Simulation summary

chalcopyrite copper indium sulfide / HSEsol (remark: the highest of several in any direction) / LO phonon at Γ 357 cm⁻¹
chalcopyrite copper indium telluride / revPBE / lattice constant a 6.354 Å / lattice constant c 12.762 Å [expt.: a = 6.179, c = 12.36 Å]
M'-yttrium tantalate (P2/c) / RPBE / formation energy -3.1 eV per atom [expt.: formation enthalpy -2067 kJ/mol, or -3.571 eV/atom (M' monoclinic, powder, 298 K, oxide melt solution calorimetry with literature oxide enthalpies)]
fluorite thorium oxide / RPBE / lattice constant a 5.650 Å [expt.: a = 5.601 Å (cubic)]
CdCl2-type nickel diiodide / vdW-DF3-opt2 / volume 28 Å³ per atom
CDP (P2<sub>1</sub>/m) / r2SCAN+rVV10 / cohesive energy 4.55 eV per atom
potassium triborate (P2<sub>1</sub>/c) / DFT-PBE / volume 13 Å³ per atom
Mn2ZnAs2 (P-3m1) / HSEsol / formation energy -0.4 eV per atom
barium metal (Im-3m) / DFT-r2SCAN / elastic constant C33 12.7 GPa / elastic constant C44 9.0 GPa / elastic constant C66 9.0 GPa [expt.: C44 9.5 GPa (300 K, inelastic neutron scattering)]
hcp scandium (P6<sub>3</sub>/mmc) / rev-vdW-DF2 / isotropic shear modulus 33.6 GPa / isotropic Young's modulus 84.1 GPa / isotropic Poisson's ratio 0.253 / elastic constant C11 105 GPa / elastic constant C12 38.6 GPa / elastic constant C13 29.7 GPa [expt.: shear modulus 29.1 GPa (CRC handbook value), Young's modulus 74.4 GPa (α, 300 K), Poisson's ratio 0.279 (polycrystal, 295 K), C11 99.3 GPa (α, hcp, 300 K), C12 45.7 GPa (α, hexagonal close-packed, single crystal, 293 K, adiabatic), C13 29.4 GPa (295 K, measured values compiled by Hearmon)]
C15 ScIr<sub>2</sub> (Fd-3m) / LAK / volume 17 Å³ per atom [expt.: volume 16.53 Å³/atom (diffraction)]
m-zirconium oxide / BEEF-vdW / isotropic shear modulus 82.5 GPa / isotropic Young's modulus 215 GPa / isotropic Poisson's ratio 0.301 / elastic constant C11 306 GPa / elastic constant C12 152 GPa / elastic constant C13 90.1 GPa [expt.: shear modulus 97 GPa (monoclinic, polycrystal, extrapolated to zero porosity), Young's modulus 244 GPa (powder, compiled measurements extrapolated to zero porosity), Poisson's ratio 0.3 (monoclinic, ceramic)]
filled skutterudite LaFe<sub>4</sub>Sb<sub>12</sub> / DFT-PBEsol / lattice constant a 9.053 Å [expt.: a = 9.139 Å]
Heusler Pd<sub>2</sub>ZrIn / DFT-r2SCAN / volume 18 Å³ per atom
zinc-blende indium(III) phosphide (F-43m) / rVV10 / lattice constant a 5.979 Å [expt.: a = 5.869 Å (zincblende, table headed low temperature)]
chromium(III) oxychloride (Pmmn) / BEEF-vdW / lattice constant a 3.238 Å / lattice constant b 3.901 Å / lattice constant c 8.158 Å [expt.: a = 3.179 Å (on the paper's own axes)]
orthorhombic perovskite samarium orthoferrite / r2SCAN+D4 / lattice constant a 5.611 Å / lattice constant b 7.675 Å / lattice constant c 5.359 Å [expt.: a = 5.592, b = 7.708, c = 5.399 Å (296 K, diffraction, on the paper's own axes)]
manganese aluminum oxide spinel / DFT-PBEsol / computed band gap 2.3 eV
greenockite (cadmium(II) sulfide) / B3LYP / static dielectric constant 9 [expt.: static permittivity 10 (wurtzite, 300 K)]
iridium diselenide (Pnma) / revPBE / formation energy -0.3 eV per atom
B1 ytterbium monotelluride / r2SCAN-L / lattice constant a 6.284 Å [expt.: a = 6.353 Å (NaCl type)]
uranium trisilicide (Pm-3m) / r2SCAN-L / spin moment of U 0.00 μB
Ba<sub>4</sub>B<sub>11</sub>O<sub>20</sub>F (Cmc2<sub>1</sub>) / optB88-vdW / computed least direct gap 4.99 eV
iridium triarsenide (Im-3) / r2SCAN+rVV10 / bulk modulus 148 GPa [expt.: bulk modulus 150 GPa (skutterudite)]